DFT results

HSE06@PBE predicts that Sn₂Zr₂S₇Se (P3m1, no. 156) (pressure: 0.5 GPa) has a calculated band gap of 1.26 eV.
Measurements on HgTe (F-43m) find a band gap of 0.0 eV (300 K). DFT-PBEsol gives B1 mercuric telluride (initialized in the P3121 phase) (remark: doubtful: the cell's symmetry or starting geometry may have kept it from a lower structure) a calculated band gap of 0.00 eV.
DFT-r2SCAN gives Al₂GaPAs₂ (Cm, no. 8) (-2.25% (001) biaxial strain) a calculated band gap of 1.51 eV.
DFT (LDA) predicts that MoTiSe₄ (Pmma, no. 51) (pressure: 3 GPa) has a calculated band gap of 0.00 eV.
HSE06@PBE gives Ge2OF2 (C2/m) (-1.5% biaxial strain in the (001) plane) a calculated band gap of 3.96 eV.
PBE0@PBE gives Bi₂Sb₂Se₃Te₃ (Pm, no. 6) (+4.5% [100]/[010] shear strain) (remark: doubtful: the step to a band edge, which was taken from another method's bands, may not hold here) a calculated band gap of 0.60 eV.
In experiments on LaGaO3 (Pnma), the band gap is 4.4 eV. HSE06@PBE gives rhombohedral perovskite LaGaO₃ a calculated band gap of 4.90 eV.
r2SCAN+rVV10 predicts that Al₄TeSe₂S (P31m, no. 157) has a calculated band gap of 1.33 eV.
DFT-HSE06 gives Sn2ZrTe3S2Se (P3m1) a calculated band gap of 0.00 eV.
DFT (LDA) predicts that an isolated sheet of ordered SnSe₀.₅Te₀.₅ (at the lattice parameters of Ge₂SeTe) has a calculated band gap of 0.00 eV.
In experiments on YNbO4 (C2/c), the optical gap is 4.3 eV (luminescence excitation spectrum). HSE03 predicts that YNbO4 (P-4m2) has a calculated band gap of 2.85 eV.
DFT-PBEsol predicts that an isolated sheet of MoW₂S₆ (uniaxial strain ε_xx = +2.4%, x ∥ shortest lattice vector) has a calculated band gap of 1.72 eV.
DFT-PBE gives Ti₂Pb₃O₇ (I4/mmm, no. 139) a calculated band gap of 1.52 eV.
DFT-PBEsol predicts that ScInN2 (P3m1) (+1.2% biaxial strain in the (0001) plane) has a calculated band gap of 1.24 eV.
When PbF2 (Fm-3m) is measured, the band gap is 5.0 eV (cubic). MS2 predicts that cubic lead difluoride has a calculated band gap of 4.37 eV.
DFT (LDA) gives calcium bromide (Pnnm, no. 58) (at the lattice parameters of CaCl₂) a calculated band gap of 3.80 eV.
DFT-PBEsol predicts that Tl₅Sb₄Bi (Cm, no. 8) has a calculated band gap of 0.00 eV.
DFT (LDA) predicts that BaSr2Sn3O6 (C2) (-3.6% biaxial strain in the (001) plane, other dimensions held) has a calculated band gap of 0.00 eV.
DFT-PBE predicts that Pb₂TlCsF₆ (R3, no. 146) (+1% (0001) biaxial strain) has a calculated band gap of 3.55 eV.
SCAN gives ScLaMgO₄ (I4mm, no. 107) a calculated band gap of 3.23 eV.
GLLB-SC gives TaCl2Br2 (Cm) (at 3 GPa) a calculated band gap of 1.70 eV.
DFT-PBE gives WTi2VSi4 (Pmm2) (-2.25% biaxial strain in the (001) plane) a calculated band gap of 0.00 eV.
HSE06@PBE gives CsBiZr2O6 (P4/mmm) a calculated band gap of 3.37 eV.
PBE+D3(BJ) predicts that an isolated sheet of BiCd₂I has a calculated band gap of 0.00 eV.